GGA-PBE predicts that Ni2CuZn (110) (space group Fm-3m) (t_film = 6.1 Å) has a surface energy of 1.68 J/m².

RPBE gives MgZnH3F (space group Cm) (remark: doubtful: it includes the strain energy of another functional's geometry) an energy relative to the composition-weighted average of MgZnF4 and MgZnH4 in their P-421m forms of 21.52 meV/atom.

PW91 gives Fe substituting for Co (site 3 of 3) in PdCo5 (space group P-6m2) (20% Fe) a density of states within about 0.4 eV of the Fermi energy of 1.015 states/eV per atom, a degree of spin polarisation around EF of -59.37 %, a total magnetic moment per cell of 9.571 μ_B and a maximum spin magnetic moment on a single atom of 2.631 μ_B.

GGA-PBEsol gives the neutral Pt vacancy in Ti2PtNiSi2 (space group Pmn21) (24-atom simulation cell) an average outward breathing displacement of the defect's nearest neighbours of -0.066 Å and a maximum host-atom displacement Δr_max of 0.255 Å.

MACE-MPA-0 (machine-learned potential) predicts that Li4Zn4AsP3 (space group P-43m) has a GH of 41.76 GPa, a Young's modulus E in the Hill approximation of 104.2 GPa, a Γ-point frequency of the computational cell's topmost phonon branch of 354.8 1/cm, an energy relative to the composition-weighted average of LiZnP and LiZnAs in their F-43m forms of 1.455 meV/atom, a νH of 0.248 and an isotropic aggregate VP of 5.672 km s⁻¹.

PET-OMat-S (machine-learned potential) gives CsMoFeP2 (100) (space group I-4m2) (t_film = 3.9 Å) a surface energy of 0.89 J/m².

SevenNet-l3i5 (machine-learned potential) gives MgSnBi2 (space group R3m) a lowest optical-branch frequency at the BZ center (negative for an imaginary mode) of 21.81 1/cm.

DFT-LDA predicts that SrPdZnSi2 (100) (space group I-4m2) (t_film = 6.4 Å) (remark: doubtful: it includes the strain energy of another functional's geometry) has a surface energy of 1.26 J/m².

GGA-PBE gives GaAl2SbAs2 (100) (space group I-4m2) (t_film = 8.4 Å) an IP of 4.91 eV.

GGA-PBEsol gives the (101) surface of AgAu (space group P4/mmm) (7.0 Å film) a ⟨dNN⟩ of 2.854 Å, a film thickness t from the outermost nuclear positions of 4.715 Å and a minimum atomic pair distance r_min of 2.854 Å.

HSE06@PBE predicts that the (010) surface of GeSiN2O (space group Cc) (8.5 Å film) has an IP of 7.49 eV.

r2SCAN+SOC gives Hf5GaSn3 (space group P63/mcm) a density of states within about 0.4 eV of the Fermi energy of 0.515 states/eV per atom.

PBE+D3(BJ) gives TlGa3Ge4Te4 (space group Cm) a formation energy per atom of -0.14 eV per atom.

PBE+D3 gives a Si substitutional on Ga (site 4 of 4) in ordered GaTe0.25Se0.75 (space group P3m1) (x_Si = 25%) (remark: doubtful) a total magnetic moment per cell of 0.010 μ_B and a maximum spin magnetic moment on a single atom of 0.006 μ_B.

rVV10 gives a sheet of β-magnesium dichloride (space group P-3m1) (3 layers thick) an IP of 8.17 eV.

GGA-PBEsol gives neutral antisite Rh on the Y sublattice in C15 YRh2 (24-atom simulation cell) a density of states within about 0.4 eV of the Fermi energy of 0.892 states/eV per atom.

SevenNet-0 (machine-learned potential) gives the (110) surface of HfTiO4 (space group Pmc21) (7.1 Å film) (remark: doubtful) a surface energy of 0.44 J/m².

PET-OMAD-S (machine-learned potential) gives a neutral As vacancy in In3As2Sb (space group I-4m2) (30-atom cell, from the pure elements) a ΔEf of 2.29 eV.

HSE06@PBE gives chalcopyrite GaP0.5As0.5 (110) (space group I-42d) (t_film = 9.8 Å) a theoretical bandgap of 1.44 eV. Measurements on bulk GaP0.5As0.5 (alloy, F-43m) find a band gap of 2.0 eV (300 K).

r²SCAN gives L12 FeNi3 (space group Pm-3m) a density of states within about 0.4 eV of the Fermi energy of 0.543 states/eV per atom, a degree of spin polarisation around EF of -53.75 % and a maximum spin magnetic moment on a single atom of 3.303 μ_B. Measurements on it find an ordered moment of 2.97 μB (Cu3Au type (L1_2), for Fe, 298 K, neutron diffraction and magnetization).

GGA-PBEsol predicts that ordered Sn0.5Si0.5O2 (space group Cmmm) has a lattice constant a of 6.273 Å, a unit-cell parameter b of 6.435 Å and a lattice constant c of 2.954 Å.

SCAN predicts that PbCdSeTe (space group R3m) has a theoretical largest eigenvalue gap in the neighborhood of the Fermi level of 0.245 eV and a theoretical HOMO-LUMO gap of 0.245 eV.

PBE+D3(BJ) gives the (110) surface of SrCaSbI (space group P4/mmm) (9.9 Å film) an IP of 3.50 eV.

GGA-PBE gives the (100) surface of Al2Cu (space group C2/m) (13.4 Å film) a work function of 4.24 eV.

GGA-PBE gives the neutral Sn vacancy (next to 6 Te) in Sn2PbSeTe2 (space group P3m1) (24-atom supercell, elemental reference states) (remark: doubtful: it includes the strain energy of another functional's geometry) a ΔEf of 0.61 eV.

RPBE predicts that Cu3CdAl8 (space group Cmmm) has a density of states within about 0.4 eV of the Fermi energy of 0.273 states/eV per atom.

GGA-PBEsol gives an Ir substitutional on Ru in RuPt (space group P4/mmm) (1-in-16 doping, with -1.6% equibiaxial strain parallel to (001)) a lattice constant a of 2.656 Å, a lattice constant c of 3.939 Å, a ⟨dNN⟩ (dopant site, 12-fold coordination) of 2.711 Å and a ΔV_atom/V_atom of 0.077 %.

GGA-PBE predicts that RuCoNi2Si8 (space group R-3m) has a V/N of 13.6 Å^3/atom.

PBE+D3(BJ) gives an O substitutional on N in GaBNP (space group P-6m2) (x_O = 11.1%) a theoretical HOMO-LUMO gap of 0.000 eV.

DFT-LDA predicts that Na2PtH6 (110) (space group Fm-3m) (t_film = 10.2 Å) has an IP of 6.21 eV.

PBE+D3(BJ) gives GaB3N3As (space group Cm) (remark: doubtful: the gap is so narrow that the bands may be inverted) a direction-averaged hole mass mh (harmonic mean) of 0.382 m_e.

GGA-PBE gives a Se substitutional on I (next to 2 Cd) in CdMgBr2I2 (space group Pmm2) (substituted fraction x = 1/8) (remark: doubtful: it includes the strain energy of another functional's geometry) a ΔE_sub of 1.57 eV.